{"formula": "clinopyroxene MgGeO3", "sg": "No. 15", "case": "sulfur atom occupying an oxygen lattice site (site 2 of 3), 1 in every 24 substituted", "observed": "undoped MgGeO3 (Pbca): optical gap = 5.68 eV (polycrystal, 295 K, diffuse reflectance)", "xc": "DFT (r2SCAN)", "calculated largest gap near E_F [eV]": 2.718, "calculated energy of the lowest unoccupied state relative to the highest occupied state [eV]": 2.718}
{"formula": "M-type LuTaO4", "sg": "C2/c", "case": "P substituting for O (4-fold site), 6.25% P", "xc": "hybrid DFT (HSE06)", "calculated largest gap near E_F [eV]": 1.702, "calculated energy of the lowest unoccupied state relative to the highest occupied state [eV]": 1.632, "net spin magnetic moment per cell [Bohr magnetons]": 1, "maximum local spin moment [Bohr magnetons]": 0.481}
{"formula": "La4MnOSe6", "sg": "No. 186", "case": "antimony atom occupying a selenium lattice site (5-fold site), 1 in every 12 substituted", "xc": "DFT (r2SCAN)", "calculated largest gap near E_F [eV]": 0.705, "calculated energy of the lowest unoccupied state relative to the highest occupied state [eV]": 0.243}
{"formula": "Ga3N2P", "sg": "No. 119", "case": "neutral phosphorus vacancy, calculated in a cell of 30 atoms", "xc": "hybrid DFT (HSE06)", "calculated largest gap near E_F [eV]": 1.448, "calculated energy of the lowest unoccupied state relative to the highest occupied state [eV]": 0.000}